Simulation summary

## Na2MgF4 (No. 12)
rev-vdW-DF2 results
V/N: 14.2 Å^3/atom

## Na2BiSb (Fm-3m)
r²SCAN results
V/N: 26.9 Å^3/atom

## MoBe4C3 (R-3m)
r²SCAN results
V/N: 7.5 Å^3/atom

## KGaCr2O8 (No. 12)
r2SCAN+rVV10 results
V/N: 14.2 Å^3/atom

## LaTc2Si2 (No. 139)
GGA-PBE results
V/N: 18.4 Å^3/atom

## La2CoCuI (No. 38)
r²SCAN results
V/N: 26.9 Å^3/atom

## NaCa3SbO6 (C2/c)
r²SCAN results
V/N: 13.4 Å^3/atom

## Na3Cu3OTe2 (No. 157)
r²SCAN results
V/N: 20.4 Å^3/atom

## LiBaScF6 (No. 216)
r²SCAN results
V/N: 14.6 Å^3/atom

## Pd3PbBiS2 (No. 166)
r²SCAN results
V/N: 21.2 Å^3/atom

## cesium triiodide (CsI3) (No. 166)
GGA-PBE results
V/N: 52.0 Å^3/atom
lab value: CsI3 (Pnma): volume = 47.45 Å³/atom (diffraction)

## iridium monoboride (IrB) (No. 187)
r2SCAN+rVV10 results
V/N: 10.7 Å^3/atom